Simulation summary

crystal	space group	system	method	remark	result	experimental value
ZnGeSi2N4	I-4	-	PET-OMat-S (machine-learned potential)	-	E_form -0.48 eV per atom	-
trigonal AlGaInN3	P3m1, #156	-	DFT (LDA)	-	electron effective mass m* 0.15 mₑ	-
tetragonal Ba2BiNbO6	P4/mmm, #123	-	SevenNet-l3i5 (machine-learned potential)	without LO-TO splitting	highest Γ-point phonon frequency 635 cm-1	-
rhombohedral InGaZnO4 (IGZO)	R3m, #160	-0.8% isotropic strain within the (0001) plane	DFT-PBE	-	strain-induced change in total energy 1.247 meV per atom; average in-plane normal stress (+ tensile, − compressive) -2.093 GPa	-
trigonal ordered GaTe0.25Se0.75	P3m1, #156	-	PBE+D3(BJ)	-	directionally averaged hole effective mass (harmonic mean) 0.150 mₑ	-
monoclinic CoIrSi2	P21, #4	-	DFT-PBEsol	-	mass density 10.63 g/cm^3; mean nearest-neighbour distance 2.356 Å; a-axis lattice constant 4.562 Å; b 4.594 Å; unit-cell edge length c 4.579 Å; interaxial angle β in the conventional cell 90.06 °	-
Ir3VO8	Cmmm	on the lattice of Nb3VO8	vdW-DF-C09	-	density of electronic states g(E) within roughly 0.4 eV on either side of the Fermi level 0.540 states/eV per atom; degree of spin polarisation around E_F 17.32 %; maximum spin magnetic moment on a single atom 0.500 Bohr magnetons	-
tetragonal AlAsCo2La2	P4mm, #99	+1% isotropic strain within the (001) plane	DFT-PBEsol	-	density of electronic states g(E) within roughly 0.2 eV on either side of the Fermi level 0.681 states/eV per atom; degree of spin polarisation around E_F 10.82 %; maximum spin magnetic moment on a single atom 0.659 Bohr magnetons	-
monoclinic ordered Sc0.6Ga0.4N	C2/m, #12	-	DFT-PBE	-	E_form -1.08 eV per atom	-
Zn2SnSiO6	R3	-	DFT-r2SCAN	-	electron effective mass m* 0.27 mₑ	-
demicheleite-(Cl) (BiSCl)	Pnma	-	r2SCAN+D3(BJ)	-	mean atomic volume 25.7 Å3/atom	volume 25.79 Å³/atom (diffraction)
AuSbPBr	P3m1	at 1 GPa	PBE+D3(BJ)	-	density of electronic states g(E) within roughly 0.2 eV on either side of the Fermi level 0.378 states/eV per atom	-
orthorhombic ordered W0.5Mo0.5C	Pmm2, #25	under +2.25% shear between [100] and [010]	DFT-r2SCAN	-	density of electronic states g(E) within roughly 0.2 eV on either side of the Fermi level 0.173 states/eV per atom; ⟨v_F⟩ 5.064 10⁵ m/s; strain-induced change in total energy 4.776 meV per atom; shear stress 6.517 GPa	-
monoclinic Co3Ir2Ni	C2/m, #12	-	DFT-PBEsol	-	total magnetic moment per atom 0.90 μ_B/atom	-
monoclinic Cd2MoO8W	P2, #3	uniaxial strain ∥ [001]: -2.4%	PBE+rVV10L	-	computed VBM–CBM gap 2.54 eV	-
LuNbO4	P-4m2	-	DFT-PBE	-	directionally averaged hole effective mass (harmonic mean) 1.525 mₑ	-
HfZrSi2O8	Pmmm	-	optB88-vdW	-	mean atomic volume 10.6 Å3/atom	-
rhombohedral Cs2FH	R-3m, #166	uniaxial strain ∥ [0001]: +2.4%	DFT-PBE	-	computed VBM–CBM gap 3.11 eV	-
2H-silver	-	-0.75% isotropic strain within the (0001) plane	DFT-PBE	-	strain perpendicular to the (0001) plane 0.640 %	-
tetragonal Hf2O5Sr2Te	I422, #97	pressure: 6 GPa	DFT-r2SCAN	-	electron effective mass m* 0.91 mₑ	-
monoclinic Fe7Ni	C2/m, #12	+1% isotropic strain within the (001) plane	DFT (LDA)	-	total magnetic moment per atom 1.85 μ_B/atom	-
WGeSi	I4mm	-	PET-MAD-S 1.6 (machine-learned potential)	-	mean atomic volume 14.2 Å3/atom	-
hexagonal MoS8Ti3	P-6m2, #187	uniaxial strain ∥ [11-20]: +0.8%	PBE+D3(BJ)	-	strain-induced change in total energy 0.476 meV per atom; σ (uniaxial, tension positive) 1.179 GPa	-
tetragonal BeSO4 (beryllium sulfate)	I-4, #82	-	DFT (LDA)	-	electron effective mass m* 0.62 mₑ	-